DFT results

compound, symmetry, system, method, remark, volume [Å³/atom], measured
hexagonal Ta3Te4, P63/m, -, DFT (PBEsol), -, 25, -
TbCoGa5, P4/mmm, +3.6% biaxial strain in the (100) plane, DFT (PBE), -, 18, -
tetragonal InGaAl2N4, I-4, -, r2SCAN+D3(BJ)-ATM, -, 12, -
cubic GeCO4, F-43m, -, MACE-MPA-0 (machine-learned potential), -, 15, -
hexagonal InGaSe2, P-6m2, -, r2SCAN+rVV10, -, 27, -
α-GeTe, R3m, -, CHGNet 0.3.0 (machine-learned potential), -, 27, GeTe (Fm-3m): volume 26.81 Å³/atom (diffraction)
niccolite (NiAs), -, -, DFT-LDA, -, 14, volume 14.07 Å³/atom (diffraction)
hexagonal WS2, P63/mmc, "(0001) biaxial strain, ε = +4.5%", SevenNet-0+D3(BJ) (machine-learned potential), -, 19, unstrained WS2 (P63/mmc): volume 17.68 Å³/atom (diffraction)
monoclinic In2GeSiO7, Cm, -, DFT (PBE), -, 13, -
cubic KO4Cl, F-43m, under 3 GPa, DFT (PBEsol), -, 16, KO4Cl (F-43m) at ambient pressure: volume 17.37 Å³/atom (diffraction)
tetragonal KNaFeF4, I4mm, -, DFT (PBEsol), -, 15, -
cubic Pb2ZrTiO6, Fm-3m, under 7.5 GPa, DFT (PBE), -, 13, -
rhombohedral ErCo12B6, R-3m, -, DFT (PBE), -, 10, -
MnFeTe2, P-3m1, -1% uniaxial strain along [0001], DFT (PBE), -, 20, -
B2 MgAg, Pm-3m, +1.5% biaxial strain in the (111) plane, vdW-DF-C09, -, 18, unstrained MgAg (Pm-3m): volume 18.00 Å³/atom (diffraction)
scrutinyite-type SnO2, -, -, r2SCAN meta-GGA, -, 12, SnO2 (P42/mnm): volume 11.92 Å³/atom (diffraction)
tetragonal Cs2SnBrI5, I4mm, -, DFT (PBE), -, 47, -
rhombohedral Mn3Pt5SnSb, R-3m, -, DFT (PBE), -, 17, -
NaMgP, P4/nmm, -, r2SCAN meta-GGA, -, 21, -
1T-ZrTe2, P-3m1, -, r2SCAN+rVV10, -, 31, -
tetragonal Sr2HfZrO6, P4/mmm, -, SevenNet-l3i5+D3(BJ) (machine-learned potential), -, 14, -
In2Al3P2As3, R3m, -, GFN1-xTB (tight binding), -, 23, -
rhombohedral PbSnSSe, R3m, -, PBE+SOC, -, 27, -
monoclinic Co8Si3Ge, Pm, FM ordering, DFT (PBE), -, 11, -
monoclinic Hf2ZrTiO8, Pm, "(001) biaxial strain, ε = -3%", DFT (PBEsol), -, 11, -
A15 V3Ga, Pm-3n, FM ordering, r2SCAN meta-GGA, doubtful, 14, -
rocksalt ScS, -, "(111) biaxial strain, ε = +3%", PET-OMat-S (machine-learned potential), -, 18, unstrained ScS (Fm-3m): volume 17.23 Å³/atom (diffraction)
orthorhombic ZrGa, Pnma, -, DFT (PBEsol), -, 19, ZrGa (I41/amd): volume 19.20 Å³/atom (diffraction)
cubic Sr2CaWO6, Fm-3m, -, MACE-MPA-0 (machine-learned potential), -, 15, "Sr2CaWO6 (P21/c): volume 13.84 Å³/atom (293 K, diffraction)"
cubic LiCaPb2, F-43m, -, RPBE, -, 30, -
monoclinic NaAg4Br5, C2/m, "(001) biaxial strain, ε = +0.8%", DFT (PBE), -, 26, -
monoclinic TaMo3N4, C2/m, -, DFT (PBEsol), -, 10, -